DFT results

Formula; Space group; System; Method; Theoretical minimum direct band gap [eV]; measured
Ge2SbGaSe5; P3m1; -; HSE; 0.593; -
Zn2GeSnO6; R3; -; PBE0; 4.503; -
zirconium silicate (ZrSiO₄); F4̄3m; -; HSE03; 6.146; -
GeSi₆C₇; R3m; +1% strain along [112̄0], no Poisson relaxation; HSE06+D3(BJ); 4.084; -
CdZn₃S₄; P3m1; -; HSE06@PBE; 2.512; Cd0.25Zn0.75S (alloy, P63mc): band gap = 3.2 eV (film, optical absorption)
MgZnO₂; R3̄m; -; PBE0@PBE; 5.566; MgZnO2 (alloy, P63mc): band gap = 4.5 eV (film)
Al₂PAs; P4̄m2; -; rev-vdW-DF2; 1.511; -
Hf₃ZrO₈; I4̄2m; -; HSE06@PBE; 6.409; -